In5Sn2 in C2/m | DFT (r2SCAN) (remark: doubtful: it includes the strain energy of another functional's geometry) | ΔHf: 0.07 eV per atom
SnGe2Si4 in C2, Si-site B (site 2 of 8), 1 in every 16 substituted | r2SCAN+rVV10 | substitution energy: 0.97 eV
MgZnSi2P4 in I-4, As substituting for P, 1 in 16 | DFT-PBEsol | substitution energy: 0.31 eV
Nb2RuSi2 in C2/m, neutral Ru vacancy, 30-atom simulation cell, with respect to the elemental phases | MACE-MPA-0 (machine-learned potential) (remark: doubtful: it relaxed to a cell whose proportions differ from the given one's by over 8%) | formation energy: 2.04 eV
Co5Pt6Cu(010) surface in Cmmm, slab thickness = 17.1 Å | DFT (r2SCAN) | DOS near EF (about ±0.2 eV): 0.727 states/eV per atom | spin polarisation of the electronic states near the Fermi level: -56.69 % | largest local magnetic moment (spin contribution): 2.278 μB
hexagonal diamond Si, substitutional W, 1 in every 36 substituted | DFT-PBEsol | lattice parameter along the a axis: 3.839 Å | unit-cell parameter c: 6.350 Å | mean dopant-site bond length (CN = 4): 2.426 Å | per-atom volume change ΔV/V0: 0.784 %
ceria (CeO2) | mTASK | calculated Eg^dir: 2.701 eV [observed: smallest direct gap = 3.27 eV (cubic fluorite, powder, UV-vis absorption)]
Sc2Pt9Zn in P4/mmm, neutral interstitial H atom, 24-atom simulation cell, with respect to the elemental phases | PET-OMat-S (machine-learned potential) | formation energy: 0.39 eV
Ca2ScAgTe4 in P2/m | DFT (r2SCAN) | mh* (harmonic average over directions): 0.418 m_0 | Voigt–Reuss–Hill shear modulus: 23.52 GPa | polycrystalline Young's modulus (Hill): 60.60 GPa | Voigt-Reuss-Hill Poisson ratio ν_VRH: 0.288 | longitudinal sound velocity vl (polycrystalline): 3.891 km s⁻¹ | vt (polycrystal): 2.123 km s⁻¹
L12 VRh3, vanadium-site Ti, 12.5% Ti doping | DFT (r2SCAN) | DOS near EF (about ±0.4 eV): 0.668 states/eV per atom
RuCoCu2Al5 in Imm2, (010) surface, 12.3 Å film | MS-PBEl (remark: doubtful) | work function Φ: 4.24 eV
PbCd4Te5(100) surface in Imm2, slab thickness = 9.2 Å | HSE12 (remark: doubtful: it includes the strain energy of another functional's geometry) | surface energy γ: 0.20 J/m2
CoNi3Al4 in Pmmm, Ni-site Au (site 2 of 2), 1 in every 12 substituted | PBEsol+DMFT | largest long-lived d-shell local moment in the paramagnetic state: 0.265 μB | instantaneous d-shell moment (maximum over sites): 1.345 μB
Sr2Cu2ZnO2S2(100) surface in I4/mmm, slab thickness = 6.0 Å | hybrid DFT (HSE06) | surface energy γ: 0.83 J/m2
Ga4Se3S in Pmn21, neutral Ga vacancy (site 1 of 4), 32-atom cell, from the pure elements | r2SCAN+rVV10 | formation energy: 2.73 eV
ZrCoHg in P-62m | DFT (r2SCAN) (remark: doubtful: the cell isn't fully relaxed) | V/N: 17.5 Å³/atom
Ga2SeS, neutral Se on the Ga site (next to 1 Ga, 1 S and 2 Se) in a sheet, supercell size: 32 atoms | PBEsol+D3 (remark: doubtful) | ionization potential (IP): 5.32 eV
Ti6C5, (110) film, about 9 Å thick, with Nb for the outermost Ti | DFT-PBEsol | DOS near EF (about ±0.2 eV): 0.494 states/eV per atom | spin polarisation of the electronic states near the Fermi level: 1.24 % | largest local magnetic moment (spin contribution): 0.012 μB
Sr2CuGaO3S in P4/nmm | DFT-PBEsol | ΔHf: -2.07 eV per atom
TiMo2Pt in P4_2/mmc, neutral Ti vacancy, supercell size: 32 atoms | DFT (r2SCAN) | DOS near EF (about ±0.4 eV): 1.042 states/eV per atom
Ga2Al2P3As(11-20) surface in P3m1, slab thickness = 9.7 Å | hybrid DFT (HSE06) | surface energy γ: 0.77 J/m2
FrLuSe2, (11-20) film, about 8 Å thick (on the ordered crystal's own axes), with Tl for the outermost Fr | hybrid DFT (HSE06) | E_vac − E_CBM: 3.23 eV
Cs2NaCoF6 in R-3m, Na-site Mg, 1 in every 4 substituted | r2SCAN+rVV10 | total magnetization of the cell: 15 μB | largest local magnetic moment (spin contribution): 3.178 μB
CsRb3Br4F4 in Amm2 | DFT (r2SCAN) | elastic Debye temperature θD: 159.6 K